First-principles data

We ran SevenNet-0 (machine-learned potential) on ordered HgSe₀.₈Te₀.₂ (space group No. 160) (+1.2% uniaxial strain along [0001]) (remark: without LO-TO splitting) and found that its top zone-centre optical mode is 156 cm-1. When Zn4As2IBr (space group I-4) (-1.6% biaxial strain in the (100) plane) is calculated with GW (G0W0@HSE06), the calculated band gap is 2.6 eV. We ran GGA-PBEsol on Lu2C3N6 (space group C2/m) and found that its bulk elastic modulus is 116 GPa. We ran GGA-PBEsol on Hf₃TiIn (space group No. 44) (+1% uniaxial strain along [100]) and found that its average DOS within approximately ±0.2 eV of the Fermi level is 1.079 states/eV per atom, its elastic strain energy is 0.267 meV/atom and its tension-positive uniaxial stress is 0.570 GPa. We ran r²SCAN on ZnPb₄Se₂Te₃ (space group No. 119) and found that its directionally averaged hole effective mass (harmonic mean) is 0.569 mₑ. When zinc-blende BP (space group F-43m) is calculated with B1WC, the calculated band gap is 2.1 eV. Measurements on BP (F-43m) find a band gap of 2.1 eV (zincblende, 300 K). We ran r2SCAN+rVV10 on B20 RhSn and found that its average DOS within approximately ±0.2 eV of the Fermi level is 0.269 states/eV per atom. When tetragonal GeO₂ is calculated with HSE, the calculated minimum direct band gap is 3.776 eV. Experimentally, it has a band gap of 4.68 eV (rutile, 10 K, optical absorption). When rock-salt BaO (space group Fm-3m) is calculated with HSE06+BSE, the refractive index at 589 nm including excitonic effects is 2.165. Measurements on it find a refractive index of 1.98 (at 589.3 nm, 293 K). We ran GGA-PBEsol on TiPt₂Ag (space group No. 139) and found that its ⟨ρλ⟩ (orientational average) is 13.08 10⁻¹⁶ Ω m², its ρ_0λ within the basal plane is 16.66 10⁻¹⁶ Ω m², its ρλ figure of merit for c-axis transport is 9.150 10⁻¹⁶ Ω m², its Voigt-Reuss-Hill Poisson ratio ν_VRH is 0.317, its aggregate compressional wave velocity V_P is 4.787 km s⁻¹ and its shear sound speed (polycrystalline) is 2.476 km s⁻¹. When V₂MoRu (space group No. 225) is calculated with rSCAN, the formation enthalpy is -0.3 eV/atom. We ran SevenNet-l3i5 (machine-learned potential) on Ba₄As₂ClBr (space group No. 10) (on the lattice of Sr4As2ClBr) (remark: without LO-TO splitting) and found that its top zone-centre optical mode is 182 cm-1.